Au3Ag in I4/mmm, (100) surface, 6.1 Å film / HISS / computed bandgap 0.0 eV
Sc2Y3SiTe5 in C2/m, #12 / HISS / average DOS within approximately ±0.4 eV of the Fermi level 0.242 states/eV per atom
Zn3HgSe2Te2 in R3m, #160, Cd substituting for Zn (CdZn) (site 2 of 3), site fraction 1/12 / r²SCAN+rVV10 (remark: doubtful: it includes the strain energy of another functional's geometry) / substitution energy E_sub 0.0 eV
gray As, 2D sheet, number of layers: 2 / evGW0@r²SCAN / computed minimum vertical band gap 2.782 eV; vs observed: bulk As (Cmce): band gap = 0.29 eV (quoted from a scanning tunnelling study)
Cd2Pb2S3Te in P1, #1, neutral Cd-on-Pb antisite defect (CdPb) (next to 5 S and 1 Te), 32-atom supercell, referenced to the pure elements / r²SCAN+rVV10 / formation energy 0.0 eV
Ag6CaSr2, (10-10) slab, ~7 Å thick ({11-20} of the parent hexagonal lattice), outermost Ag replaced by Cu / r2SCAN (remark: doubtful) / average DOS within approximately ±0.2 eV of the Fermi level 0.321 states/eV per atom
Cs2CuAgCrTe4 in Cm / AM05 / average DOS within approximately ±0.4 eV of the Fermi level 0.458 states/eV per atom / spin polarization near E_F 20.23 % / largest on-site spin moment 3.198 μB
ZrSnO3 in R-3, #148, 2D sheet, number of layers: 3 / HSE06 / computed minimum vertical band gap 3.926 eV